At the r2SCAN level, Hg5Cu4Mn [#123] shows a volume per atom of 16.7 Å^3/atom.

At the GFN1-xTB (tight binding) level, Bi2Se3 [R-3m] shows a volume per atom of 24.5 Å^3/atom. When Bi2Se3 (R-3m) is measured, the volume is 28.38 Å³/atom (diffraction).

At the EAM (force field) level, Cu4AuAg [#12] (-0.5% [010] uniaxial strain) shows a volume per atom of 13.9 Å^3/atom.

At the HSE06 level, GaIn2BN4 [#160] shows a volume per atom of 12.0 Å^3/atom.

According to MACE-MPA-0 (machine-learned potential), MoTa5 [#65] (external pressure of 16 GPa) has a volume per atom of 16.8 Å^3/atom.

At the PET-OMAD-S (machine-learned potential) level, Al2Ti4CN [#162] (external pressure of 15 GPa) shows a volume per atom of 12.1 Å^3/atom.

According to MACE-MPA-0 (machine-learned potential), TiMg2O4 [#139] has a volume per atom of 11.5 Å^3/atom.

At the MACE-MPA-0+D3(BJ) (machine-learned potential) level, C5H4N2O3S2 [P-1] (at 1 GPa) (remark: doubtful: it relaxed to a cell whose proportions differ from the given one's by over 8%) shows a volume per atom of 11.1 Å^3/atom. As measured, C5H4N2O3S2 (P-1) at ambient pressure has a volume of 11.38 Å³/atom (293 K, diffraction).

At the MACE-MPA-0+D3(BJ) (machine-learned potential) level, ordered Zn0.5Hg0.5S0.25Te0.75 [#156] shows a volume per atom of 29.6 Å^3/atom.

At the PET-MAD-S 1.6 (machine-learned potential) level, Sn4GaCd3Sr2 [#115] shows a volume per atom of 28.1 Å^3/atom.

According to rVV10, C4H6 [C2/m] has a volume per atom of 8.8 Å^3/atom.

According to PBEsol+D3(BJ), InNaO2 [#166] has a volume per atom of 12.0 Å^3/atom.